DFT results

Calculations on tin dioxide (space group I41/amd, no. 141) with rigid-ion Morse (force field) yield a volume of 29.0 Å³ per atom. In the lab, SnO2 (P42/mnm) shows a volume of 11.91 Å³/atom (diffraction).
Calculations on InAl2Ga2BP6 (space group Cm, no. 8) with r2SCAN yield a volume of 19.7 Å³ per atom.
Calculations on Ba6Mg6AsP5H6 (space group P31m, no. 157) with r2SCAN yield a volume of 21.5 Å³ per atom.
Calculations on ordered Ba0.5Sr1.5Si3 (space group Amm2, no. 38) with PET-OMat-S (machine-learned potential) yield a volume of 25.6 Å³ per atom.
Calculations on TiW2Mn (space group F-43m, no. 216) with MACE-MPA-0 (machine-learned potential) yield a volume of 15.0 Å³ per atom.
With SevenNet-l3i5 (machine-learned potential), we obtain for Ti2N2O (space group Cmc21) a volume of 16.8 Å³ per atom.
Calculations on Lu4SO7 (space group Cm) with r2SCAN yield a volume of 13.3 Å³ per atom.
Calculations on ordered Sr1.5Ca1.5Zn2Ga (space group P3m1, no. 156) with MACE-MPA-0 (machine-learned potential) yield a volume of 27.6 Å³ per atom.
With PBEsol, we obtain for Sc4Pt2AgZn (space group R-3m, no. 166) a volume of 17.8 Å³ per atom.
With MACE-MPA-0 (machine-learned potential), we obtain for Y2N (space group R-3m, no. 166) a volume of 20.9 Å³ per atom.
With vdW-DF-cx, we obtain for Cs3AuO (space group P63/mmc) a volume of 34.6 Å³ per atom. As measured, Cs3AuO (P63/mmc) has a volume of 37.49 Å³/atom (diffraction).
With PBEsol, we obtain for LiAg3Cd2Ge2Se6Te2 (space group P1, no. 1) a volume of 26.5 Å³ per atom.
With r2SCAN, we obtain for La2PoTe (space group P4/mmm, no. 123) a volume of 35.5 Å³ per atom.
Calculations on W2Co4NiPt (space group Cmmm) with MACE-MPA-0 (machine-learned potential) yield a volume of 12.4 Å³ per atom.
Calculations on RbAgO2 (space group C2/c, no. 15) with r2SCAN yield a volume of 21.9 Å³ per atom.
With PET-OMat-S (machine-learned potential), we obtain for MoRu2 (space group C2/m) a volume of 14.4 Å³ per atom.